Calculations on trigonal CSi3 (11-20) (space group P3m1, trigonal) (thickness t = 8.4 Å) with GGA-PBEsol yield a mean distance to the nearest neighbour of 1.991 Å, a distance between the film's outermost nuclei of 8.044 Å and a shortest distance between two atoms of 1.820 Å.
Calculations on a freestanding sheet of rhombohedral Bi3Se4 (space group R-3m, rhombohedral) (2-layer) with PBE+D3(BJ) yield a work function of 4.6 eV.
Calculations on tetragonal Si4Ge3C (space group P-42m, tetragonal) (biaxially strained by -3% in the (001) plane) with GFN1-xTB (tight binding) yield a density of states within about 0.4 eV of the Fermi level of 0.237 states/eV per atom.
Calculations on PtPdGe2 (space group Pmn21) with MACE-MPA-0 (machine-learned potential) yield a shear modulus (Hill average) of 42.99 GPa and a Young's modulus (Hill average) of 116.1 GPa.
Calculations on FePtAs (space group P-62m) with GGA-PBEsol yield a magnetic moment of 0.9 μB/atom.
With TPSS, we obtain for a sheet of Bi2Te3 (space group R-3m) (1 layer) a calculated band gap of 1.1 eV. When Bi2Te3 (rhombohedral tetradymite, R-3m) is measured, the band gap is 0.14 eV (film, 10 layers, 300 K, ARPES).
With LDA, we obtain for an Al_Ge center in trigonal MgGeN2 (space group P3m1, trigonal) (substitution level 1/9) (remark: doubtful: the moment doesn't fit the electron count, so bands are partly filled on this k-mesh) a net spin moment of the cell of 0.806 μB and a largest spin moment on one atom of 0.193 μB.
With r2SCAN+rVV10, we obtain for B2 MgSc (space group Pm-3m) a density of states within about 0.2 eV of the Fermi level of 1.063 states/eV per atom and a mean Fermi velocity of 3.627 10⁵ m/s.
With PBE0@PBE, we obtain for stishovite (SiO2) (space group P42/mnm) a calculated widest gap near the Fermi level of 8.268 eV and a calculated gap between filled and empty levels of 8.268 eV. Measurements on it find an optical gap of 8.75 eV (single crystal, 290 K, optical absorption threshold).
With GGA-PBE, we obtain for rhombohedral CoNiO2 (11-20) (space group R-3m, rhombohedral) (thickness t = 5.6 Å) (remark: doubtful: it includes the strain energy of another functional's geometry) a surface energy of 1.3 J/m2.
With optB88-vdW, we obtain for the (001) surface of ZnSb2 (space group Pa-3) (13.1 Å film) a density of states within about 0.2 eV of the Fermi level of 0.502 states/eV per atom.
With PBE+D3(BJ), we obtain for a (10-11) slab of akimotoite (MgSiO3) (thickness t = 15.6 Å) (remark: doubtful: it includes the strain energy of another functional's geometry) a surface energy of 2.1 J/m2.
With r²SCAN, we obtain for the (11-20) surface of AgCu2 (space group P-3m1) (5.4 Å film) a density of states within about 0.2 eV of the Fermi level of 0.389 states/eV per atom.
Calculations on an Al_Cu center in orthorhombic Cu2CaO3 (space group Pmmn, orthorhombic) (substitution level 1/8) with PBE+D3(BJ) (remark: doubtful: it includes the strain energy of another functional's geometry) yield a substitution energy of -4.6 eV.
Calculations on trigonal NbSeTe (space group P-3m1, trigonal) with PBE+rVV10L yield a density of states within about 0.2 eV of the Fermi level of 0.994 states/eV per atom.
With HSE06@PBE, we obtain for CdHgZnTe3 (space group Imm2) a calculated band gap of 1.1 eV.
With r2SCAN+rVV10, we obtain for a freestanding sheet of rhombohedral MnPSe3 (space group R-3, rhombohedral) (2-layer) (remark: not the ground state) a largest spin moment on one atom of 4.364 μB.
Calculations on the (110) surface of zinc-blende CdS (space group F-43m) (18.8 Å film) with LDA yield an ionization potential of 6.2 eV. In the lab, CdS (phase not stated) shows an ionisation energy of 6.7 eV (single crystal, (110) face, 1x1 surface).
Calculations on orthorhombic Ga2InAs3 (100) (space group Imm2, orthorhombic) (thickness t = 10.2 Å) with GGA-PBEsol yield a mean distance to the nearest neighbour of 2.481 Å, a distance between the film's outermost nuclei of 8.884 Å and a shortest distance between two atoms of 2.436 Å.
With GGA-PBE, we obtain for KCrS2 (space group R-3m) a largest spin moment on one atom of 2.970 μB. In experiments on KCrS2 (R-3m), the ordered moment is 3.04 μB (for Cr, by neutron scattering).
With r²SCAN, we obtain for tetragonal Si5C (100) (space group I-4m2, tetragonal) (H-terminated 7.1 Å slab) an ionization potential of 4.2 eV.
Calculations on a neutral Ge_Zn center (site 2 of 2) in monoclinic Zn2GeSiN4 (space group Pc, monoclinic) (32-site supercell) with GGA-PBEsol yield a mean outward shift of the defect site's first shell of neighbours of 0.156 Å and a largest shift of a host atom of 0.390 Å.
With PBE0@PBE, we obtain for orthorhombic Zn2Mg3O5 (001) (space group Immm, orthorhombic) (thickness t = 15.0 Å) a calculated band gap of 3.8 eV.
With LDA, we obtain for orthorhombic Al2NbScSb2 (space group F222, orthorhombic) a density of states within about 0.4 eV of the Fermi level of 0.491 states/eV per atom.
With GGA-PBE, we obtain for rhombohedral AlSc2GaO6 (space group R3, rhombohedral) an electron effective mass of 0.61 m_e.
With LDA, we obtain for the (001) surface of Ta3Nb2 (space group C2/m) (5.1 Å film) a work function of 4.1 eV.
Calculations on monoclinic GaAl2Li3O6 (010) (space group C2/m, monoclinic) (thickness t = 4.3 Å) with HSE06@PBE yield a calculated band gap of 4.1 eV.
With GGA-PBEsol, we obtain for tetragonal GeSi5 (space group I-4m2, tetragonal) a volume of 20 Å³/atom.
Calculations on rock salt ScSb with GGA-PBEsol yield a density of states within about 0.2 eV of the Fermi level of 0.185 states/eV per atom and a mean Fermi velocity of 6.742 10⁵ m/s.
Calculations on monoclinic TiZrBiNaO6 (space group Cm, monoclinic) with GGA-PBE yield a shear modulus (Hill average) of 23.89 GPa, a Young's modulus (Hill average) of 61.14 GPa, a highest zone-centre vibration of the computed cell of 827.9 cm⁻¹, an energy of mixing from NaBiTi2O6 and NaBiZr2O6 in the C2/m structure of 2.981 meV/atom, a Poisson's ratio (Hill average) of 0.280 and a longitudinal speed of sound in a polycrystal of 4.088 km/s.
With HSE06, we obtain for rhombohedral Ge4S7Se (space group R3m, rhombohedral) a calculated widest gap near the Fermi level of 0.752 eV and a calculated gap between filled and empty levels of 0.752 eV.
With PET-OMat-S (machine-learned potential), we obtain for monoclinic AlGaInP3 (space group Cm, monoclinic) a shear modulus (Hill average) of 40.72 GPa, a Young's modulus (Hill average) of 102.8 GPa, a Poisson's ratio (Hill average) of 0.262, a Vickers hardness (empirical estimate) of 6.149 GPa, a longitudinal speed of sound in a polycrystal of 5.813 km/s and a transverse speed of sound in a polycrystal of 3.301 km/s.